NiZnSn2 [P-3m1, no. 164] by DFT-PBE (remark: without LO-TO splitting) => maximum zone-center phonon frequency (no LO-TO splitting) 214 cm-1
ordered YSc2.5Al0.5N4 [P4/mmm, no. 123] by DFT-r2SCAN => volume 11.9 Å^3/atom
ordered Si0.125Ge0.875 [P3m1, no. 156], -3% uniaxial deformation along [0001] by Tersoff (force field) => lowest optical phonon frequency at Γ (imaginary shown as negative) 71.34 cm-1
rutile TiO2 [P42/mnm], +1.5% biaxial strain in the (001) plane, other dimensions held by HSEsol => calculated smallest direct gap 3.340 eV [measured: unstrained TiO2 (rutile, P42/mnm): smallest direct gap = 3.2 eV]
ZnSnAsSb [R3m, no. 160] by r2SCAN+SOC (remark: doubtful) => average DOS within approximately ±0.2 eV of the Fermi level 0.025 states/eV per atom
Cd2Hg2SeSTe2 [Pmm2] by DFT-PBEsol => longest Se–neighbour distance in the first coordination sphere 2.700 Å
GeS, two-dimensional crystal by LAK (remark: doubtful: it relaxed to a cell whose proportions differ from the given one's by over 8%) => calculated smallest direct gap 2.177 eV
CuAu-ordered Al0.5Ga0.5As [P-4m2, no. 115], -0.5% uniaxial deformation along [100] by DFT (LDA) => lattice parameter c 5.621 Å, mass density 4.641 g cm⁻³, mean nearest-neighbor separation 2.427 Å, shortest As–X distance (X in the first shell) 2.426 Å, longest As–neighbour distance in the first coordination sphere 2.431 Å, ⟨ε_⊥⟩ 0.122 %
HfVO4 [I-4m2, no. 119], in the ferromagnetic phase by DFT-PBEsol => calculated VBM–CBM gap 0.00 eV
face-centered cubic Nb by DFT-PBE => volume 18.7 Å^3/atom [measured: Nb (Im-3m): volume = 17.98 Å³/atom (diffraction)]
ordered Si0.5Ge0.5 [P63/mmc, no. 194] by DFT-PBEsol => average DOS within approximately ±0.2 eV of the Fermi level 0.366 states/eV per atom, G_H 28.65 GPa, VRH Young's modulus 77.04 GPa, total energy with respect to the Cm structure 257.1 meV per atom
Sc3Ga3WO12 [R3, no. 146] by DFT (LDA) (remark: doubtful) => conduction-band effective mass 2.90 m₀
BAl3N4 [Cm] by DFT-r2SCAN => directionally averaged hole effective mass (harmonic mean) 0.815 m₀
CuF2, two-dimensional crystal, using the AgF2 cell parameters by HSEsol => maximum site-projected spin moment 0.811 Bohr magnetons
LiBiS2 [P4/mmm], +1.5% biaxial strain in the (001) plane by DFT-PBE => volume 22.4 Å^3/atom
1T-HfSe2 [P-3m1, no. 164], biaxial ε_∥ = +3%, (0001) plane by optB88-vdW => volume 26.6 Å^3/atom